Simulation summary

Q: What does r2SCAN+D3(BJ)-ATM give for ordered LiI0.25Cl0.25Br0.5 (#82)?
A: The formation enthalpy is -1.85 eV per atom.

Q: What does OFR2 give for ScAlB4 (#47)?
A: The V/N is 9.2 Å3/atom.

Task: estimate the r2SCAN meta-GGA result for MgZn2O3 (#9).
Answer: average distance d_avg from Zn to the 4 nearest atoms 1.976 Å

Q: What does r2SCAN meta-GGA give for RuPdInGa (#47)?
A: The V/N is 15.4 Å3/atom.

Q: What does rVV10 give for ZrTa3Ge4Te4 (I4mm)?
A: The bulk modulus B_0 is 51 GPa.

Task: estimate the DFT (PBEsol) result for Cd4MnSe2Te3 (#44) (remark: not the ground state; without LO-TO splitting).
Answer: highest-frequency Γ mode without LO–TO splitting 196 cm⁻¹

Q: What does r2SCAN+D3(BJ) give for Hf2SnS3Se3 (#156) (under biaxial strain of +1.5% in the (0001) plane)?
A: The V/N is 24.5 Å3/atom.

Q: What does HSE06 hybrid DFT give for A15 Ti3Ir (#223)?
A: The V/N is 15.5 Å3/atom.
Measurements on it find a volume of 15.64 Å³/atom (diffraction).

Task: estimate the HSE06 hybrid DFT result for PdPtH6 (#148) (under biaxial strain of -1.6% in the (10-10) plane) (remark: without LO-TO splitting).
Answer: highest-frequency Γ mode without LO–TO splitting 2110 cm⁻¹

Q: What does TPSSh give for LiHfNO (#59)?
A: The theoretical band-gap energy is 2.77 eV.

Task: estimate the rMS-RPBEl result for HfSi5C6 (#146) (+3% (0001) biaxial strain, out-of-plane dimension fixed).
Answer: theoretical minimum direct energy gap 2.363 eV

Q: What does r2SCAN meta-GGA give for LaLuY2O6 (Pm)?
A: The Γ-point frequency of the computational cell's topmost phonon branch is 585.2 cm⁻¹ and the E_mix (ref. LaYO3 and LuYO3, both P2/m) is 4.611 meV/atom.

Task: estimate the HSE06 hybrid DFT result for La4Au2O (#139).
Answer: average DOS within approximately ±0.2 eV of the Fermi level 0.699 states/eV per atom, modulus of rigidity (Hill average) 24.18 GPa, E_Hill 65.04 GPa, elastic constant C11 104.6 GPa, elastic constant C12 45.06 GPa and elastic constant C13 55.76 GPa

Task: estimate the HSE06+D3(BJ) result for hexagonal Sb2Te (#164) (uniaxial strain ∥ [1-100]: +0.8%).
Answer: theoretical band-gap energy 0.00 eV

Task: estimate the PET-OMAD-S (machine-learned potential) result for TiNi2In (Fm-3m) (remark: without LO-TO splitting).
Answer: highest-frequency Γ mode without LO–TO splitting 216 cm⁻¹

Task: estimate the DFT (PBEsol) result for Cd2Hg2SeS2Te (Pm) (+2% uniaxial strain along [010]) (remark: without LO-TO splitting).
Answer: highest-frequency Γ mode without LO–TO splitting 260 cm⁻¹

Q: What does HSE06 hybrid DFT give for AgZn2InSe4 (#121) (under biaxial strain of -4.5% in the (001) plane)?
A: The length of lattice vector a is 5.633 Å, the unit cell dimension c is 12.41 Å, the density ρ is 5.646 g/cc, the mean nearest-neighbor separation is 2.491 Å, the d_min(Ag–first shell) is 2.607 Å and the longest Ag–neighbour distance in the first coordination sphere is 2.607 Å.

Q: What does PBE0 give for BeZnS2 (#115)?
A: The theoretical band-gap energy is 4.83 eV.

Q: What does r2SCAN+D3(BJ)-ATM give for CsLuRuH6 (#216)?
A: The orientationally averaged effective hole mass (harmonic average) is 3.003 mₑ.

Q: What does HISS give for CoB (Cmcm)?
A: The theoretical band-gap energy is 0.00 eV.
Experiment gives CoB (Pnma) a band gap of 0 eV (a metal, no gap).

Q: What does r2SCAN meta-GGA give for D019 MoIr3 (under biaxial strain of +1.2% in the (11-20) plane)?
A: The V/N is 14.6 Å3/atom.
When unstrained MoIr3 (P63/mmc) is measured, the volume is 14.29 Å³/atom (diffraction).

Q: What does r2SCAN meta-GGA give for Ba4N2FI (R-3m)?
A: The softest optical mode frequency at q = 0 (negative if unstable) is 26.24 cm⁻¹.

Task: estimate the DFT (PBEsol) result for BeZn2O3 (#44).
Answer: theoretical band-gap energy 1.73 eV

Task: estimate the HSE06 hybrid DFT result for SrGe2Br6 (#12) (remark: doubtful: it includes the strain energy of another functional's geometry).
Answer: formation enthalpy -1.17 eV per atom

Q: What does HSE06 hybrid DFT give for Ge5Si (#119)?
A: The theoretical minimum direct energy gap is 1.047 eV.

Q: What does PET-OMAD-S (machine-learned potential) give for Nb8Cu3Ag (I4mm)?
A: The transverse sound velocity v_t of the polycrystalline aggregate is 2.032 km s⁻¹ and the Debye characteristic temperature from elastic data is 270.8 K.

Q: What does AK13 give for Rb2CaZnF6 (Fm-3m) (remark: doubtful)?
A: The orientationally averaged effective hole mass (harmonic average) is 2.457 mₑ.

Q: What does DFT (PBEsol) give for Zr5TaSi4 (P4/m)?
A: The V/N is 17.7 Å3/atom.

Task: estimate the r2SCAN meta-GGA result for LaYO2H2 (P-4m2) (1 + 1 superlattice).
Answer: relative permittivity ε_r (electronic contribution, averaged over directions) 4.488, long-wavelength index of refraction (isotropic average) 2.119 and n_e − n_o 0.002

Task: estimate the HSE06 hybrid DFT result for RuPt (#187).
Answer: theoretical band-gap energy 0.00 eV

Task: estimate the r2SCAN-L result for Ta4WRu3 (#139).
Answer: theoretical band-gap energy 0.00 eV

Q: What does rVV10 give for Hf2ZrSnSe8 (P3m1)?
A: The formation enthalpy is -1.04 eV per atom.